We ran GGA-PBEsol on a (100)-oriented surface of Ba1 Cu1 Ge3 [I4mm] (4.5 Å thick layer) and found that its surface energy per unit area is 0.74 J m-2.
When ordered Cd0.2Zn0.8S0.2Te0.8 [Cm] is calculated with PET-OMAD-S (machine-learned potential), the cell volume per atom is 27.3 Å3/atom.
We ran SevenNet-0 (machine-learned potential) on In2 O3 [P63/mmc] and found that its cell volume per atom is 14.0 Å3/atom. In the lab, In2 O3 (R-3c) shows a volume of 12.61 Å³/atom (diffraction).
When Cl substituting for N in MgMoN2 [P63/mmc] (1 in 16) is calculated with r2SCAN meta-GGA, the lattice parameter along the a axis is 2.940 Å, the lattice parameter c is 10.74 Å, the ⟨dNN⟩ (dopant site, 6-fold coordination) is 2.343 Å and the relative change in volume per atom is 4.218 %.
We ran DFT-LDA on rhombohedral La2MnNiO6 [R-3] and found that its maximum local spin moment is 2.789 μ_B. Experimentally, La2MnNiO6 (double perovskite) has an ordered moment of 3 μB (ceramic, for Mn, neutron diffraction).
We ran rev-vdW-DF2 on a (11-20)-oriented surface of C1 Ge3 Si4 [P3m1] (5.5 Å thick layer) and found that its E_vac − EF is 5.01 eV.
When a neutral Zn vacancy (8-fold site) in Sr3Zn8Ga3 [P-1] (28-atom cell) is calculated with vdW-DF-cx, the density of states within about 0.4 eV of the Fermi energy is 0.437 states/eV per atom.
When Sc15 Si32 W1 [P1] is calculated with HSE06 hybrid DFT, the density of states within about 0.4 eV of the Fermi energy is 0.289 states/eV per atom.
When the (110) surface of Al2GeSe [I-42d] (6.1 Å film) is calculated with r²SCAN+rVV10, the E_vac − EF is 5.06 eV.
We ran PET-OMat-S (machine-learned potential) on ScU3Cu8Si8 [I4mm] and found that its enthalpy of formation is -0.29 eV/atom.
When CoAl12 [Im-3] is calculated with OFR2, the calculated band-gap energy is 0.00 eV.
We ran GGA-PBEsol on a (11-20)-oriented surface of I1 Mg1 O6 Tl1 [P312] (7.8 Å thick layer) and found that its surface energy per unit area is 1.15 J m-2.
When ordered WSe1.75S0.25 [Cm] is calculated with r²SCAN+D3(BJ), the density ρ is 9.032 g cm⁻³, the mean nearest-neighbor separation is 2.498 Å, the lattice parameter along the a axis is 26.63 Å, the lattice constant b is 3.283 Å, the lattice parameter c is 5.684 Å and the β (conventional cell) is 102.3 degrees.
When a (101)-oriented surface of Ag4 Mg1 Pd5 [P4/mmm] (6.2 Å thick layer) is calculated with HISS (remark: doubtful: it includes the strain energy of another functional's geometry), the surface energy per unit area is 1.30 J m-2.
We ran r2SCAN meta-GGA on Ti2Pt3S5Se5 [Cm] (remark: doubtful: it includes the strain energy of another functional's geometry) and found that its enthalpy of formation is -0.82 eV/atom.
We ran r2SCAN meta-GGA on L21 HfPd2Sn and found that its lattice parameter along the a axis is 6.560 Å, its density ρ is 12.00 g cm⁻³, its mean nearest-neighbor separation is 2.840 Å and its shortest interatomic contact is 2.840 Å. Experiment gives it a = 6.527 Å (cubic MnCu2Al-type full Heusler, 300 K, powder XRD).
We ran HSE06+D3 on an atomically thin sheet of 4H-AgI (N = 4 layers) and found that its cleavage energy is 0.18 J m-2.
We ran BEEF-vdW on S1 Se1 Zr1 [Cm] (remark: doubtful: it includes the strain energy of another functional's geometry) and found that its enthalpy of formation is -1.47 eV/atom.
We ran HSE06 hybrid DFT on the point defect Se_S (next to 6 Y) in S3 Sr1 Y2 [P-3m1] (1/12 substitution) and found that its substitution energy is 0.53 eV.
When Al2 B2 Ga1 N5 [Imm2] is calculated with r2SCAN meta-GGA, the cell volume per atom is 8.6 Å3/atom.
When a (110)-oriented surface of Al1 Nb2 Ta1 [P4/mmm] (9.5 Å thick layer) is calculated with r²SCAN+SOC, the E_vac − EF is 4.80 eV.
When a (110) film of Nb8Pt (about 14 Å thick, with Mo for the outermost Nb) is calculated with GGA-PBEsol, the E_vac − EF is 4.82 eV.
When the point defect Sn_Zr[0] (14-fold site) in O1 Sn2 Zr6 [P4/mnc] (supercell of 36 atoms) is calculated with r2SCAN meta-GGA, the average displacement of first-nearest-neighbor atoms away from the defect site is 0.450 Å and the largest displacement magnitude among host-lattice atoms is 0.451 Å.
We ran HISS on the (001) surface of Sr3MgIn [Cmcm] (11.5 Å film) (remark: doubtful: it includes the strain energy of another functional's geometry) and found that its surface energy per unit area is 0.48 J m-2.
We ran GGA-PBEsol on Ca1 Ge1 Pd1 [P21/c] and found that its cell volume per atom is 20.0 Å3/atom.
When a (001)-oriented surface of Si4 Ti1 W1 [C2/m] (14.1 Å thick layer) is calculated with r2SCAN meta-GGA, the E_vac − EF is 4.67 eV.
We ran r²SCAN+SOC on a (100)-oriented surface of Ba1 Ga4 [I4/mmm] (9.1 Å thick layer) and found that its surface energy per unit area is 0.76 J m-2.
When Ba4 O12 Ru1 Ta2 Zr1 [R-3m] is calculated with MACE-MPA-0 (machine-learned potential), the cell volume per atom is 15.0 Å3/atom.
When the point defect Al_Mg[0] (site 2 of 2) in Al1 Mg3 Pd12 [P4/mmm] (supercell of 32 atoms) is calculated with GGA-PBEsol, the density of states within about 0.4 eV of the Fermi energy is 0.815 states/eV per atom.
We ran SevenNet-0 (machine-learned potential) on Al1 Na1 O6 Ta1 Ti1 [R3] and found that its Hill-averaged shear modulus GH is 58.52 GPa, its Hill Young's modulus EH is 150.1 GPa, its max. Γ phonon freq. (computed cell) is 726.3 cm-1, its mixing energy relative to NaAl2TaO6 and NaTi2TaO6 in the R-3 structure is 4.419 meV atom⁻¹, its Poisson's ratio (Voigt–Reuss–Hill average) is 0.282 and its longitudinal wave velocity of the polycrystalline aggregate is 6.057 km s⁻¹.
When the point defect O_i[0] in B1 Co1 N1 Sc1 [P4/nmm] (32-atom supercell, elemental reference states) is calculated with HSE06 hybrid DFT (remark: doubtful: it includes the strain energy of another functional's geometry), the formation energy E_f is 1.25 eV.
We ran rVV10 on Sc2BiSbTe6 [P1] and found that its calculated width of the largest electronic gap close to EF is 0.577 eV and its calculated electronic gap between occupied and empty levels is 0.577 eV.